Computed values

- CaCl2 (Pa-3): DFT (r2SCAN) (remark: without LO-TO splitting) highest optical phonon frequency at Γ 238 cm⁻¹
- IrZr2 (I4/mcm, no. 140): r2SCAN+rVV10 minimum plasma energy ħω_p over all directions 3.41 eV, plasma frequency maximized over polarization directions 3.50 eV, vF (rms) 3.01 10⁵ m/s, resistivity × mean free path (ρλ) 13.9 10⁻¹⁶ Ω m², ρ0λ along the optimal transport axis 13.0 10⁻¹⁶ Ω m², ρλ along the worst axis 14.4 10⁻¹⁶ Ω m²
- NbTlF6 (R-3, no. 148): r2SCAN+rVV10 D_calc 5.54 g/cm3, ΔE vs. competing phases -47 meV atom⁻¹, atomization energy per atom 4.92 eV atom⁻¹
- Nb6K7SbO21 (R-3m, no. 166): hybrid DFT (HSE06) theoretical bandgap energy 3.1 eV
- ordered Mg0.25Cd0.75Se (P-43m, no. 215): r2SCAN with spin-orbit coupling E_inv (r2SCAN, negative for inverted bands) 1.43 eV
- VLiN2 (I-42d, no. 122): hybrid DFT (HSE06) theoretical smallest direct band-gap energy Eg,dir 2.74 eV, D_calc 3.21 g/cm3
- LuRh3 (Pm-3m): DFT (r2SCAN) ΔE vs. competing phases 14 meV atom⁻¹, density of states at the Fermi energy 0.91 per eV per atom
- Be2BaN2 (I4/mcm, no. 140): hybrid DFT (HSE06) theoretical bandgap energy 2.3 eV
- BiSbS3 (P2_1/m, no. 11): hybrid DFT (HSE06) theoretical bandgap energy 1.3 eV
- wurtzite GaP (P6_3mc, no. 186): hybrid DFT (HSE06) theoretical bandgap energy 2.2 eV; vs measured: GaP (wurtzite, P63mc): band gap 2.13 eV (nanostructure, 4 K)
- BeThB (P-6m2, no. 187): PBEsol with the coupling to phonons γ 9.28 mJ/(mol K²)
- NiMnGdB6 (Imm2, no. 44): DFT (r2SCAN) magnetic moment 0.6 μB per atom
- Hg6PF9Te4 (R3, no. 146): DFT (r2SCAN) E_f -1.5 eV atom⁻¹
- BeNaF3 (R3, no. 146): r2SCAN+rVV10 theoretical bandgap energy 7.2 eV
- GaTl2NaF6 (R-3m, no. 166): DFT (r2SCAN) E_f -2.6 eV atom⁻¹
- Tl2BaI4 (I4/mmm): hybrid DFT (HSE06) theoretical smallest direct band-gap energy Eg,dir 2.19 eV